r²SCANh run on BaRu₂Al₅ (C2/m, No. 12) finished: volume = 21.0 Å³/atom
r²SCAN+rVV10 run on CuBS₂ (I-42d, No. 122) finished: volume = 13.9 Å³/atom
r²SCAN+rVV10 run on monoclinic bismuth oxide finished: volume = 17.5 Å³/atom; vs experiment: volume = 16.47 Å³/atom (diffraction)
r2SCAN run on WRe₃C₂ (Pmn2₁, No. 31) finished: volume = 11.7 Å³/atom
r²SCAN+rVV10 run on Zr₃B₄Bi₂ (P-3m1, No. 164) finished: volume = 16.1 Å³/atom
r2SCAN run on Na2Mo3Te4 (P-1) finished: volume = 25.9 Å³/atom
r²SCAN+U run on iron(II) oxide (I-4m2, No. 119) finished: volume = 12.0 Å³/atom; vs experiment: FeO (R-3m): volume = 10.07 Å³/atom (8 K, diffraction)
HSE06+D3 run on RbH₃C₄O₄Cl₄ (P-1, No. 2) finished: volume = 15.8 Å³/atom; vs experiment: volume = 16.44 Å³/atom (295 K, diffraction)
r²SCAN+rVV10 run on K₅LiIn₂NHS₅ (P1, No. 1) finished: volume = 25.3 Å³/atom
r2SCAN run on Nb5Ru3 (Im-3m) finished: volume = 16.2 Å³/atom
HSEsol run on Sr₇HgSc₁₆Se₃₂ (Cm, No. 8) finished: volume = 26.4 Å³/atom
r2SCAN run on Y₂Bi₁₂PtRuO₂₄ (P1, No. 1) finished: volume = 17.1 Å³/atom
r2SCAN run on Mo3N2 (R-3m) finished: volume = 11.2 Å³/atom
r2SCAN run on TaGaAs (C2/m) finished: volume = 16.3 Å³/atom
r2SCAN run on Be₄Si₃BC₃N (R3m, No. 160) finished: volume = 8.7 Å³/atom
r2SCAN run on Li₂SrBr₄ (P-1, No. 2) finished: volume = 29.2 Å³/atom